Calculations on LuFe2 (space group #227) with revPBE yield a D(E) averaged from about 0.4 eV below to about 0.4 eV above EF of 0.834 states/eV per atom, a degree of spin polarisation around EF of -3.03 % and a largest atomic spin magnetic moment of 1.729 μB. When it is measured, the ordered moment is 1.69 μB (polycrystal, for Fe, 4.2 K, 57Fe spin-echo NMR).
With PBE+D3(BJ), we obtain for purple plague (AuAl2) (space group Fm-3m) a D(E) averaged from about 0.4 eV below to about 0.4 eV above EF of 0.296 states/eV per atom.
Calculations on CdZn5 (space group #187) with revTPSS yield a D(E) averaged from about 0.4 eV below to about 0.4 eV above EF of 0.271 states/eV per atom.
Calculations on a neutral vacant Pt site in PtNiAl3 (space group #8) (-0.5% biaxial strain in the (11-20) plane, 30-atom supercell) with revPBE yield a D(E) averaged from about 0.4 eV below to about 0.4 eV above EF of 0.275 states/eV per atom.
With DFT-LDA, we obtain for a neutral Pt-on-Ni antisite (site 2 of 5) in IrPt2Ni5Si8 (space group Pm) (32-atom cell) a D(E) averaged from about 0.4 eV below to about 0.4 eV above EF of 0.261 states/eV per atom.
With GGA-PBE, we obtain for Ni substituting for Co (site 1 of 2) in WMoCo6 (space group P-6m2) (5.56% Ni) a D(E) averaged from about 0.4 eV below to about 0.4 eV above EF of 0.910 states/eV per atom, a degree of spin polarisation around EF of -5.52 %, a total spin magnetic moment of the cell of 4.713 μB and a largest atomic spin magnetic moment of 0.393 μB.
Calculations on Cl substituting for S in Ni3Tl2S2 (space group R-3m) (12.5% Cl) with GGA-PBEsol (remark: doubtful: the average over energy may be far from the value at the Fermi level itself, and can even change the other way) yield a D(E) averaged from about 0.4 eV below to about 0.4 eV above EF of 0.590 states/eV per atom.
With SCAN, we obtain for a neutral O interstitial in Sn2GeSi (space group R3m) (28-atom cell) a D(E) averaged from about 0.4 eV below to about 0.4 eV above EF of 0.171 states/eV per atom.
With GGA-PBEsol, we obtain for KCo2In9 (space group #191) a D(E) averaged from about 0.4 eV below to about 0.4 eV above EF of 0.317 states/eV per atom.
Calculations on Hf2Ge (space group #140) with DFT-LDA yield a D(E) averaged from about 0.4 eV below to about 0.4 eV above EF of 0.465 states/eV per atom.
With GGA-PBEsol, we obtain for alpha-tin (space group #227) a D(E) averaged from about 0.4 eV below to about 0.4 eV above EF of 0.088 states/eV per atom and a highest Γ-point phonon frequency of the simulation cell of 184.0 cm^-1.
With optB88-vdW, we obtain for Pt substituting for Ir in TaIrSi (space group #62) (substituted fraction x = 1/8) a D(E) averaged from about 0.4 eV below to about 0.4 eV above EF of 0.323 states/eV per atom.
Calculations on a neutral Mo vacancy in MoSi4C5 (space group P3m1) (40-atom cell) with DFT-LDA (remark: doubtful: the average over energy may be far from the value at the Fermi level itself, and can even change the other way) yield a D(E) averaged from about 0.4 eV below to about 0.4 eV above EF of 0.175 states/eV per atom.
Calculations on S substituting for C (next to 3 Nb and 2 Ta) in TaNbC2 (space group #187) (substituted fraction x = 1/16) with DFT-LDA yield a D(E) averaged from about 0.4 eV below to about 0.4 eV above EF of 0.414 states/eV per atom.
Calculations on neutral antisite Ti on the Mg sublattice in MgTiCo6C2 (space group #123) (40 atoms/cell) with GGA-PBEsol yield a D(E) averaged from about 0.4 eV below to about 0.4 eV above EF of 0.610 states/eV per atom.
Calculations on strontium (space group #229) with r²SCAN yield a D(E) averaged from about 0.4 eV below to about 0.4 eV above EF of 1.362 states/eV per atom, a stiffness matrix element C11 of 10.09 GPa, a stiffness matrix element C12 of 10.46 GPa and a stiffness matrix element C44 of 9.94 GPa.
With GGA-PBEsol, we obtain for Sb substituting for Sn (site 6 of 6) in Sn3Ge5 (space group #6) (doped with 8.33% antimony) a D(E) averaged from about 0.4 eV below to about 0.4 eV above EF of 0.171 states/eV per atom.
With GGA-PBEsol, we obtain for an isolated sheet of TiSnSe4 a D(E) averaged from about 0.4 eV below to about 0.4 eV above EF of 0.293 states/eV per atom.
With PBEsol+U, we obtain for WTiIr2O8 (space group #71) a D(E) averaged from about 0.4 eV below to about 0.4 eV above EF of 0.318 states/eV per atom.
With RPBE, we obtain for NbMo3N4 (space group #187) a D(E) averaged from about 0.4 eV below to about 0.4 eV above EF of 0.353 states/eV per atom.
With r²SCAN, we obtain for As substituting for Si in Co3NiSi8 (space group #221) (substituted fraction x = 1/16) a D(E) averaged from about 0.4 eV below to about 0.4 eV above EF of 0.232 states/eV per atom.
Calculations on Ta substituting for vanadium in MgCu2-type ZrV2 (substituted fraction x = 1/16) with r²SCAN (remark: doubtful: the cells may differ in a second way, such as a distortion that only some of them made, so their differences needn't come from the stated change) yield a D(E) averaged from about 0.4 eV below to about 0.4 eV above EF of 1.629 states/eV per atom.
Calculations on Al substituting for Pb (next to 10 Pb and 2 Sb) in Pb4Sb (space group #2) (substituted fraction x = 1/28) with GGA-PBEsol (remark: doubtful: the cells may differ in a second way, such as a distortion that only some of them made, so their differences needn't come from the stated change) yield a D(E) averaged from about 0.4 eV below to about 0.4 eV above EF of 0.544 states/eV per atom.
Calculations on Ge substituting for Al (next to 6 Al and 6 Ti) in TiNbAlC (space group #187) (doped at 1 in 8, biaxially strained by +0.5% in the (0001) plane) with GGA-PBEsol yield a D(E) averaged from about 0.4 eV below to about 0.4 eV above EF of 0.350 states/eV per atom.